Calculated properties

Formula & Space group & System & measured & Theory & Remark & Result \\
\hline
As3 Ga4 Sb1 & P$\bar{4}$3m, No. 215 & - & - & SCAN & doubtful: it includes the strain energy of another functional's geometry & energy of mixing from GaSb and GaAs in the F-43m structure 26.25 meV/atom \\
Cs2 Ga1 H6 Li1 & P$\bar{3}$m1, No. 164 & - & - & GGA-PBEsol & - & elastic constant C44 11.02 GPa; highest zone-centre vibration of the computed cell 1402 cm⁻¹; Poisson's ratio (Hill average) 0.211; longitudinal speed of sound in a polycrystal 3.260 km/s; transverse speed of sound in a polycrystal 1.972 km/s; elastic Debye temperature 261.3 K \\
Nb1 S1 Se3 W1 & P3m1, No. 156 & neutral Se-on-S antisite defect, 24 atoms/cell & - & PBE+D3(BJ) & - & density of states within about 0.4 eV of the Fermi level 0.389 states/eV per atom \\
Hf2NbN3 & Immm & (001) surface, 9.5 Å film & - & GGA-PBEsol & - & mean distance to the nearest neighbour 2.165 Å; distance between the film's outermost nuclei 7.810 Å; shortest distance between two atoms 2.122 Å \\
Ti4Co4SbAs3 & P-43m & - & - & MACE-MPA-0+D3(BJ) (machine-learned potential) & - & transverse speed of sound in a polycrystal 3.395 km/s; elastic Debye temperature 457.8 K \\
Si3 Ti1 V4 & I4/mcm, No. 140 & (101) face, d$_{slab}$ = 8.5 Å & - & DFT-LDA & doubtful: it includes the strain energy of another functional's geometry & surface energy 2.42 J/m² \\
Ba2 Cu2 La1 O8 Ta1 & P4/mmm, No. 123 & N substitutional on O (2-fold site), substitution level 1/16 & - & GGA-PBE & doubtful & density of states within about 0.4 eV of the Fermi level 0.319 states/eV per atom \\
Cu1 In1 O2 & P3m1, No. 156 & (11$\bar{2}$0) face, d$_{slab}$ = 6.9 Å & - & GGA-PBEsol & - & surface energy 0.66 J/m² \\
C5 Hf3 Zr2 & Immm, No. 71 & - & - & SevenNet-l3i5 (machine-learned potential) & - & volume 12.8 Å³ per atom \\
zinc-blende InN & - & - & InN (P63mc): Debye temperature = 660 K (298 K) & GGA-PBE & doubtful & longitudinal speed of sound in a polycrystal 5.304 km/s; transverse speed of sound in a polycrystal 2.734 km/s; elastic Debye temperature 360.9 K \\
baddeleyite-type TiO$_{2}$ & P2$_{1}$/c, No. 14 & - & TiO2 (anatase, I41/amd): band gap = 3.2 eV & PBE0 & - & theoretical widest gap near the Fermi level 4.472 eV; theoretical gap between filled and empty levels 4.472 eV \\
Al6 C3 N2 & R$\bar{3}$m, No. 166 & neutral C-on-Al antisite defect (next to 1 C and 3 N), 33 atoms/cell & - & GGA-PBE & - & mean outward shift of the defect site's first shell of neighbours 0.028 Å; largest shift of a host atom 0.486 Å \\
Hf2 Nb2 S10 Zr1 & Cm, No. 8 & two-dimensional crystal, layer count 2 & - & PBE+D3(BJ) & doubtful & density of states within about 0.2 eV of the Fermi level 0.336 states/eV per atom \\
Ga1 In2 N3 & P3m1, No. 156 & Pb substitutional on Ga (site 1 of 2), substitution level 1/6 & - & DFT-LDA & - & theoretical gap between filled and empty levels 0.000 eV \\
Sb2 Se1 Te2 & R3m, No. 160 & - & Sb2 Se1 Te2 (alloy, R-3m): band gap = 0.38 eV (4.2 K, infrared transmission) & PBE+D3(BJ) & - & theoretical smallest direct gap 0.194 eV \\
B4 MgO & - & - & MgO (magnesia, Fm-3m): band gap = 7.8 eV & GGA-PBEsol & - & theoretical band gap 3.42 eV \\